Simulation summary

A sheet of AgBP2S6 (-0.75% biaxial strain in its plane) was studied in PBEsol, where its directional harmonic mean hole mass ⟨1/mh*⟩⁻¹ equals 1.017 m0.
Hf1 N4 Nb3 (C2/m) was studied in revPBE (remark: doubtful: it includes the strain energy of another functional's geometry), where its ΔHf equals -1.11 eV per atom.
lead scandium niobate (Amm2) was studied in HSEsol, where its theoretical band gap equals 3.69 eV. Experimentally, Pb2ScNbO6 (alloy, Pm-3m) has a band gap of 3.2 eV (optical absorption edge).
Within PBE, Hg6 Ni2 Zn5 (I-43m) is found to have a cell volume per atom of 17.6 Å³ per atom.
Within PBEsol, Nb1 O4 W1 (Pmmm) (remark: doubtful: it includes the strain energy of another functional's geometry) is found to have a ΔHf of -2.26 eV per atom.
Within LDA, titanium dioxide(B) (C2/m) (+1.5% (001) biaxial strain) is found to have an energy difference ΔE with respect to the unstrained lattice of 6.079 meV per atom and a direction-averaged in-plane stress σip (positive for tension) of 5.611 GPa.
open-framework silicon (Si24) was studied in PBE, where its distance from Si to its farthest first-shell neighbor equals 2.391 Å.
Within PBEsol, GeSi3O8 (P312) is found to have a density ρ of 2.415 g cm⁻³, an average nearest-neighbor distance of 1.626 Å, a unit-cell edge length a of 5.083 Å and a c-axis length of 17.51 Å.
In1 Mg1 Ru1 Zr1 (P4mm) (-1.5% [110] uniaxial strain) was studied in PBE, where its DOS within ~0.2 eV of EF equals 0.529 states/eV per atom and its average band velocity magnitude at EF equals 4.144 10⁵ m/s.
Within EAM (force field), Co1 Fe1 Ni2 (Pmmm) (-2% (001) biaxial strain) is found to have an energy difference ΔE with respect to the unstrained lattice of 9.233 meV per atom and a direction-averaged in-plane stress σip (positive for tension) of -6.796 GPa.
HfTiGe2 (Cmmm) (+1.5% biaxial strain in the (100) plane) was studied in PBEsol, where its unit-cell edge length a equals 3.749 Å, its lattice parameter b equals 4.834 Å, its c-axis length equals 7.586 Å, its density ρ equals 8.977 g cm⁻³, its average nearest-neighbor distance equals 2.636 Å and its smallest first-neighbour distance of hafnium equals 2.730 Å.
Si13 Sn1 (R3) was studied in PET-OMAD-S (machine-learned potential) (remark: without LO-TO splitting), where its highest optical phonon frequency at Γ equals 496 cm-1.